DFT results

PBE predicts that Zr_Hf (next to 6 C) in Hf4C3N (space group R-3m, no. 166) (6.25% Zr) has an average DOS within approximately ±0.4 eV of the Fermi level of 0.153 states/eV per atom.

r2SCAN gives a neutral Y-on-Al antisite in YAl2 (space group Fd-3m) (24-atom cell) an average DOS within approximately ±0.4 eV of the Fermi level of 0.506 states/eV per atom.

PET-OMat-S (machine-learned potential) gives Ni_Co^{0} in HfCoNiSi2 (space group I-4m2, no. 119) (25-atom cell, from the pure elements) a formation energy E_f of -0.06 eV.

PBE+D3(BJ) gives a neutral C vacancy in C2As2Te (space group P-3m1) (35-atom cell) an average displacement of first-nearest-neighbor atoms away from the defect site of 0.031 Å and a largest host-atom relaxation distance of 1.252 Å.

PBE predicts that In3Ga4P5As2 (space group Cm) has an enthalpy of formation of -0.31 eV atom⁻¹.

PBE predicts that Te4Se5 (space group P1, no. 1) (remark: doubtful: the cell and its end members may not have kept one structure) has a mixing energy relative to Te and Se in the P3121 structure of -12.54 meV/atom.

PET-OMat-S (machine-learned potential) predicts that V_N^{0} in 3C-AlN (32-atom cell, Al-rich) has a formation energy E_f of 1.44 eV.

PBEsol gives a (11-20) slab of SrHfSbBi (space group R3m, no. 160) (4.3 Å film) an ionization potential of 4.21 eV.

PET-OMAD-S+D3(BJ) (machine-learned potential) gives a 2D sheet of Sn3SeS5 (space group R3, no. 146) (1 layer) an enthalpy of formation of -0.43 eV atom⁻¹.

PET-OMat-S (machine-learned potential) predicts that the (11-20) surface of PtCoO2 (space group R-3m) (5.6 Å film) has a surface energy of 1.44 J/m2.

PBEsol gives B_C (next to 3 Si and 1 Ti) in TiSiC2 (space group P3m1, no. 156) (25% B) a calculated highest occupied to lowest unoccupied eigenvalue gap of 0.000 eV.

rigid-ion Morse (force field) predicts that MgZnAl4O8 (space group F-43m) has an aggregate shear-wave velocity V_S of 4.502 km/s and a Debye temperature from elastic constants of 713.2 K.

LDA gives H_i^{0} in Ti2CSn MAX phase (32-atom cell) an average DOS within approximately ±0.4 eV of the Fermi level of 0.468 states/eV per atom.

PBEsol predicts that V_Mg^{0} (6-fold site) in Mg2SiGeO6 (space group Cm, no. 8) (30-atom cell) has a total spin magnetic moment of the cell of 2 Bohr magnetons and a largest single-site spin moment (m_max) of 0.464 Bohr magnetons.

revPBE predicts that a (1 0 0) slab of CoPtGe2 (space group Pmn2_1, no. 31) (5.4 Å film) (remark: doubtful: it includes the strain energy of another functional's geometry) has a surface energy of 1.26 J/m2.

MACE-MPA-0 (machine-learned potential) gives a 2D sheet of Pb2SO (remark: doubtful: the cell and its end members may not have kept one structure) a ΔE_mix vs. isostructural 2D PbO and 2D PbS of 191.7 meV/atom.

SevenNet-0 (machine-learned potential) gives Sr2Ba2IrRhO8 (space group Amm2, no. 38) a frequency of the highest optical mode at Γ in the computed cell of 549.0 cm⁻¹.

HSE06 predicts that a slab model of the (001) surface of PbF2 (about 8 Å thick, with Sr for the outermost Pb) has a calculated lowest direct bandgap of 6.148 eV.

AM05 gives a (0 0 1) slab of ε-FeSi-type NiSi (11.3 Å film) an electron work function of 4.62 eV. When NiSi (Pnma) is measured, the work function is 4.7 eV.

HSE06 predicts that As substituting for Ge in Ti2Pt2GeSi (space group P-4m2) (1 in 4) has a calculated largest E_g near the Fermi energy of 1.487 eV and a calculated highest occupied to lowest unoccupied eigenvalue gap of 0.000 eV.

r2SCAN predicts that BaCaZr2O6 (space group I-42m, no. 121) has an enthalpy of formation of -3.60 eV atom⁻¹.

r2SCAN gives a neutral W vacancy in δ-WN (space group P-6m2) (36-atom cell) an average DOS within approximately ±0.4 eV of the Fermi level of 0.415 states/eV per atom.

HSEsol gives a (11-20) slab of InAl2P3 (space group P3m1, no. 156) (4.0 Å film) an ionization potential of 6.35 eV.

PBE gives Al_Cd (next to 2 S and 2 Te) in MgCd2STe2 (space group Imm2, no. 44) (under +2% of biaxial strain in the (100) plane ({100} on the underlying tetragonal axes), 10% Al) an a of 4.370 Å, a lattice parameter b of 4.603 Å, a c-axis length of 19.09 Å, a mean dopant–neighbour distance over the 4 closest atoms of 2.523 Å and a relative change in volume per atom of -0.684 %.

PET-MAD-S 1.6+D3(BJ) (machine-learned potential) predicts that GaTe (space group R3m) has an atomic volume of 30.3 Å³/atom. As measured, GaTe (C2/m) has a volume of 29.94 Å³/atom (diffraction).

PET-OMat-S (machine-learned potential) gives Pt_Al^{0} (next to 6 Al, 3 Cu and 1 Pt) in Pt2CuAl6 (space group P-3m1, no. 164) (36-atom cell, from the pure elements) a formation energy E_f of -0.09 eV.

LDA gives a (11-20) slab of ordered Cd0.5Zn0.5Se (space group P3m1, no. 156) (4.1 Å film) a surface energy of 0.36 J/m2.

r2SCAN predicts that V_Co^{0} in TaRuCo2 (space group P4/mmm, no. 123) (32-atom cell, from the pure elements) has a formation energy E_f of 2.06 eV.

PBE predicts that the (010) surface of ZrPtGe2 (space group Pmn21) (6.2 Å film) (remark: doubtful: it includes the strain energy of another functional's geometry) has a surface energy of 1.09 J/m2.

PET-OMat-S (machine-learned potential) predicts that In4GaSb3As2 (space group Cm, no. 8) has an arithmetic mean of the Voigt and Reuss shear moduli of 22.15 GPa, a modulus of elasticity (Hill average) of 56.60 GPa, a frequency of the highest optical mode at Γ in the computed cell of 222.3 cm⁻¹, an energy relative to the composition-weighted average of In4GaSb5 and In4GaAs5 in their Imm2 forms of 6.711 meV/atom, a Poisson's ratio (Voigt–Reuss–Hill average) of 0.277 and a hardness (Vickers, empirical estimate) of 3.345 GPa.

PBEsol gives Sc3AlInN5 (space group Imm2, no. 44) (remark: doubtful) a m_e* of 0.39 mₑ.

LDA gives a (1 1 0) slab of CsCl (space group Pm-3m, no. 221) (8.4 Å film) an ionization potential of 5.64 eV. In the lab, CsCl (Pm-3m) shows an ionisation energy of 7.71 eV (photoelectric threshold).